First-principles data

CrB-type ScSi / LDA (VWN) / N(E) within ~0.2 eV of EF: 0.545 states/eV per atom / average band velocity magnitude at EF: 4.027 10⁵ m/s
Ga2Se3 (space group I4_1md), -1.2% (001) biaxial strain / PBEsol+D3(BJ) / atomic volume: 25.6 Å3/atom [experiment: unstrained Ga2Se3 (Cc): volume 24.56 Å³/atom (diffraction)]